Calculated properties

PET-OMAD-S (machine-learned potential) run on W2ReO9 in Cmmm, #65 finished: Voigt–Reuss–Hill shear modulus = 113.0 GPa, Hill Young's modulus E_H = 280.9 GPa, Voigt-Reuss-Hill Poisson ratio ν_VRH = 0.243, aggregate compressional wave velocity V_P = 7.165 km/s, polycrystalline transverse sound velocity = 4.172 km/s, Debye temperature Θ_D from the average sound velocity = 560.2 K
PBE run on ordered Mg0.2Cd0.4Zn0.4S in R3m, #160 finished: E_f = -0.86 eV/atom
LDA run on YSc5N6 in P-3m1, #164 finished: E_f = -2.28 eV/atom
LDA run on simple cubic As finished: bulk modulus = 94 GPa; vs experiment: As (R-3m): bulk modulus = 41.2 GPa (single crystal, single-crystal X-ray diffraction in helium at room temperature)
LDA run on ordered GaSb0.5As0.5 in P-4m2, #115, [100], [001] shear strain component = +2.25% finished: avg. NN distance r_NN = 2.511 Å, shortest As–X distance (X in the first shell) = 2.461 Å, longest As–X distance (X = first-shell neighbor) = 2.486 Å
MACE-MPA-0 (machine-learned potential) run on ordered Ca0.5Sr0.5ZrO3 in P4/mmm, #123 finished: lowest optical-branch frequency at the BZ center (negative for an imaginary mode) = -144.2 cm-1
PBEsol run on Ba2ZrSnO6 in P4/mmm, #123 finished: crystal density = 6.737 g/cm3, avg. NN distance r_NN = 2.237 Å, length of lattice vector a = 4.163 Å, c = 8.256 Å, average nearest-neighbor distance at the 12-coordinate Ba site = 2.936 Å
PET-OMat-S (machine-learned potential) run on ordered K1.5Na1.5Cu3As2 in Cm, #8 finished: Voigt–Reuss–Hill shear modulus = 10.88 GPa, Hill Young's modulus E_H = 28.40 GPa, Voigt-Reuss-Hill Poisson ratio ν_VRH = 0.306, aggregate compressional wave velocity V_P = 3.140 km/s, polycrystalline transverse sound velocity = 1.661 km/s, Debye temperature Θ_D from the average sound velocity = 194.8 K
PBEsol run on blue gold (AuIn2) finished: C44 = 25.06 GPa, Voigt-Reuss-Hill Poisson ratio ν_VRH = 0.357, aggregate compressional wave velocity V_P = 3.141 km/s, polycrystalline transverse sound velocity = 1.480 km/s, Debye temperature Θ_D from the average sound velocity = 173.7 K; vs experiment: Debye temperature = 187 K (CaF2 type, calorimetric, from 1.4-4.2 K heat capacity, low-temperature calorimetry)
LDA run on InSe in F-43m, #216 finished: atomic volume = 32.8 Å³/atom
r2SCAN run on VSSe, two-dimensional structure, -1% equibiaxial in-plane strain finished: largest on-site spin moment = 1.032 μ_B
rev-vdW-DF2 run on Li4AuCuSb2 in R3m, #160 (remark: doubtful: it includes the strain energy of another functional's geometry) finished: E_f = -0.47 eV/atom
PBE run on BaMnSb2 in I4/mmm, #139 (remark: not the ground state) finished: E_f = -0.47 eV/atom
rev-vdW-DF2 run on SnPbBr4 in P2/m, #10, [010], [001] shear strain component = +1.8% finished: calculated VBM–CBM gap = 1.93 eV
MACE-MPA-0 (machine-learned potential) run on ordered GdGa0.5Al0.5O3 in R-3, #148 finished: lowest optical-branch frequency at the BZ center (negative for an imaginary mode) = 17.84 cm-1
PBE run on Cs2Pb2F3I3 in Pmm2, #25 finished: average electron effective mass = 3.35 m0
LDA run on ordered Mg0.5Cd0.5Se in P3m1, #156 finished: C33 = 81.45 GPa, C44 = 13.22 GPa
PBE run on SrPbZr2O6 in I-42m (remark: doubtful: it includes the strain energy of another functional's geometry) finished: E_f = -2.87 eV/atom
r2SCAN+rVV10 run on 2H-WSe2 finished: C33 = 48.27 GPa, C44 = 15.87 GPa, Voigt-Reuss-Hill Poisson ratio ν_VRH = 0.208; vs experiment: WSe2 (2H, P63/mmc): C33 = 52.1 GPa (few layers, 300 K, Raman spectroscopy with linear chain analysis), C44 = 18.6 GPa (few layers, 300 K, Raman spectroscopy with linear chain analysis)
rev-vdW-DF2 run on PtSnV2Se8 in P3m1, #156, (0001)-plane biaxial strain: -2% finished: length of lattice vector a = 3.574 Å, c = 23.51 Å, crystal density = 6.688 g/cm3, avg. NN distance r_NN = 2.558 Å, shortest Se–X distance (X in the first shell) = 2.495 Å, longest Se–X distance (X = first-shell neighbor) = 2.674 Å
PBEsol run on RhCo in P-6m2, #187, (10-10)-plane biaxial strain: +2.4% (remark: without LO-TO splitting) finished: top zone-centre optical mode = 243 cm-1
MACE-MPA-0 (machine-learned potential) run on GaAlO3 in R-3, #148, -3% axial strain along [11-20] at fixed cross-section finished: energy relative to the unstrained structure = 11.04 meV atom⁻¹, uniaxial stress (tension positive) = -12.89 GPa
rev-vdW-DF2 run on Sr2Pb2O3S in Fmm2, #42, (001)-plane biaxial strain: +1.6% finished: longest S–X distance (X = first-shell neighbor) = 2.894 Å, out-of-plane strain normal to (001) = -2.152 %
r2SCAN run on EuMg2Bi2 in P-3m1, +0.8% biaxial strain in the (0001) plane finished: net magnetic moment μ = 1.40 μ_B/atom; vs experiment: unstrained EuMg2Bi2 (trigonal CaAl2Si2-type, P-3m1): saturation moment per atom = 1.36 μB (single crystal, 2 K, SQUID magnetometry)
PBE run on ZrSn2SSe5, two-dimensional structure (remark: doubtful) finished: ionization potential (IP) = 5.84 eV
PBE+D4 run on InTe, two-dimensional structure finished: ionization potential (IP) = 5.08 eV
PBE0 run on rock-salt LiCl in Fm-3m finished: calculated minimum direct band gap = 8.372 eV; vs experiment: band gap = 9.33 eV
PBEsol run on HfMoTi2O8 in Pmmm, #47 finished: E_f = -2.89 eV/atom
MACE-MPA-0+D3(BJ) (machine-learned potential) run on Li2HfTeO6 in R3, #146 finished: E_f = -2.40 eV/atom
PBE run on tetragonal ZrO2, (001)-plane biaxial strain: +2% finished: atomic volume = 11.9 Å³/atom; vs experiment: unstrained ZrO2 (P42/nmc): volume = 11.13 Å³/atom (diffraction)
r2SCAN+rVV10 run on tetragonal Ru2Si3 (remark: doubtful: it includes the strain energy of another functional's geometry) finished: E_f = -0.59 eV/atom
HSE06@PBE run on Ga5AlAs6 in Cm, #8, (001)-plane biaxial strain: -1.5% finished: calculated VBM–CBM gap = 1.18 eV